Calculated properties

Co6Pd2FeNi (Amm2) / DFT (PBEsol) / atomic volume 11 A^3/atom
W3Co2Al3 (P-62m), (11-20) biaxial strain, ε = +2.4% / DFT (PBEsol) / atomic volume 14 A^3/atom
Sr2IrO4 (P4/mmm), (100) biaxial strain, ε = -2% / DFT (r2SCAN) / atomic volume 16 A^3/atom [measured: unstrained Sr2IrO4 (I41/acd): volume 13.89 Å³/atom (diffraction)]
AgNi (P4/mmm) / DFT (PBEsol) / atomic volume 13 A^3/atom
In2Au2Sn (P3m1) / DFT (PBEsol) / atomic volume 24 A^3/atom
CaInZnSi2 (I-4m2) / DFT-LDA / atomic volume 20 A^3/atom
MoMg6 (Fm-3m) / revTPSS / atomic volume 22 A^3/atom
AgZn2GaO4 (I-42m), at 8 GPa / DFT (PBEsol) / atomic volume 12 A^3/atom
Hf3Zr6Ti3Fe2Se4 (P31m), at 3 GPa / CHGNet 0.3.0 (machine-learned potential) / atomic volume 18 A^3/atom
C6H9InF3NO (P21/c) / rVV10 / atomic volume 10 A^3/atom
ordered Ga0.875Al0.125N (Cm), at 8 GPa / DFT (r2SCAN) / atomic volume 11 A^3/atom
CeSn (I41/amd) / MACE-MPA-0 (machine-learned potential) / atomic volume 27 A^3/atom
Y2NiPdAs2 (Pmc21), +0.8% [010] uniaxial strain / DFT (r2SCAN) / atomic volume 19 A^3/atom
Y2Zr2S7 (C2/m) / DFT (PBEsol) / atomic volume 28 A^3/atom
Ti7Mn2 (C2/m), -1.6% biaxial strain in the (001) plane / DFT (PBEsol) / atomic volume 15 A^3/atom
Pd2Fe3Ni2 (R3m) / DFT (r2SCAN) / atomic volume 13 A^3/atom
TiFe2Si3 (Cmmm) / MS-B86bl / atomic volume 14 A^3/atom
MoSnS2Se2 (C2/m) / rVV10 / atomic volume 23 A^3/atom
Zr2IrRu3 (R-3m), (0001) biaxial strain, ε = -0.75% / PET-OMAD-S (machine-learned potential) / atomic volume 16 A^3/atom
ordered InAs0.875Sb0.125 (P-4m2), (001) biaxial strain, ε = +3.6% / GAM / atomic volume 33 A^3/atom
In4Hf2SnO12 (P1) / PET-MAD-S 1.6 (machine-learned potential) / atomic volume 12 A^3/atom
Cu2AgIn4 (R-3m) / BEEF-vdW / atomic volume 23 A^3/atom
Mn6ZnSnN2 (P4/mmm) / PET-OMat-S (machine-learned potential) / atomic volume 12 A^3/atom
MoRh2Pt (Pmm2) / MACE-MPA-0 (machine-learned potential) / atomic volume 15 A^3/atom